{"formula": "MgBiSbF12", "sg": "P1", "case": "(001) in-plane biaxial strain of -1.5%", "xc": "HSE06+D3(BJ)", "remark": "without LO-TO splitting", "top zone-centre optical mode [cm-1]": 712}
{"formula": "CdIn2S4", "sg": "I-4", "case": "using the CdGa2S4 cell parameters", "measured": "unstrained CdIn2S4 (spinel, Fd-3m): band gap 2.2 eV (298 K, indirect)", "xc": "HSE06@PBE", "calculated energy band gap [eV]": 2.36}
{"formula": "Ga2GeTe", "sg": "I-42d", "case": "+3% biaxial strain parallel to (001), zero out-of-plane strain", "xc": "DFT (r2SCAN)", "average nearest-neighbor distance [Å]": 2.563, "shortest Ga–neighbor distance in the first coordination shell [Å]": 2.482, "longest Ga bond length in the first coordination shell [Å]": 2.806}
{"formula": "Ba5Sb4O15", "sg": "P-3m1", "xc": "hybrid DFT (HSE06)", "calculated energy band gap [eV]": 0.94}
{"formula": "CdHg3S3Te", "sg": "Pmn21", "xc": "HISS", "reciprocal of the direction-averaged inverse hole effective mass [m_e]": 0.248, "mixing enthalpy with respect to Pmn21 Hg4S3Te and Pmn21 Cd4S3Te [meV/atom]": 0.502}
{"formula": "MgTa2O6", "sg": "C2/m", "measured": "MgTa2O6 (P42/mnm): optical gap 4.28 eV (at an unstated temperature, from the absorption edge in transmission, on a single crystal)", "xc": "hybrid DFT (HSE06)", "calculated min. direct gap [eV]": 6.160}
{"formula": "La4SbAs3", "sg": "Pm-3m", "xc": "DFT (PBEsol)", "compression modulus [GPa]": 67}
{"formula": "NbNiCu2", "sg": "Pmmn", "xc": "SevenNet-0 (machine-learned potential)", "remark": "doubtful: it relaxed to a cell whose proportions differ from the given one's by over 8%", "G_VRH [GPa]": 35.09, "VRH Young's modulus [GPa]": 98.83, "Poisson's ratio (Voigt–Reuss–Hill average)": 0.408, "vL (polycrystal) [km/s]": 5.043, "polycrystalline transverse sound velocity [km/s]": 1.985, "θD from elastic constants [K]": 284.9}
{"formula": "Li2HfBr6", "sg": "P-31m", "xc": "DFT (LDA)", "average volume per atom [Å3/atom]": 24.4}
{"formula": "NbS2", "sg": "R-3m", "case": "at 0.5 GPa", "measured": "NbS2 (3-layer polytype, R3m) at ambient pressure: highest zone-centre phonon 450 cm⁻¹ (Raman spectroscopy)", "xc": "HSE06+D3(BJ)", "remark": "without LO-TO splitting", "top zone-centre optical mode [cm-1]": 435}
{"formula": "K2Pt", "sg": "Fm-3m", "xc": "DFT (r2SCAN)", "remark": "doubtful: two programs disagree under PBEsol", "average volume per atom [Å3/atom]": 36.0}
{"formula": "ZrTiPt2Si2", "sg": "P-4m2", "case": "-2.4% biaxial strain parallel to (100), zero out-of-plane strain", "xc": "r2SCAN+D3(BJ)", "static dielectric constant ε0": 19.5}
{"formula": "YV2Ga2", "sg": "I4/mmm", "case": "at 10 gigapascals", "xc": "AM05", "average volume per atom [Å3/atom]": 15.8}
{"formula": "β-V2H", "sg": "C2/m", "xc": "DFT (PBEsol)", "density of states within about 0.2 eV of the Fermi energy [states/eV per atom]": 0.714, "average electron speed at the Fermi level [10⁵ m/s]": 3.472, "ħω_p (directional average) [eV]": 5.698, "bulk resistivity × MFP, directional mean [10⁻¹⁶ Ω m²]": 6.756}
{"formula": "Cd2HgSSe2", "sg": "P3m1", "xc": "MACE-MPA-0 (machine-learned potential)", "frequency of the lowest Γ-point optical mode (negative values denote imaginary frequencies) [cm-1]": 24.54}
{"formula": "CaGa2B2O7", "sg": "R32", "xc": "hybrid DFT (HSE06)", "formation energy per atom [eV atom⁻¹]": -2.45}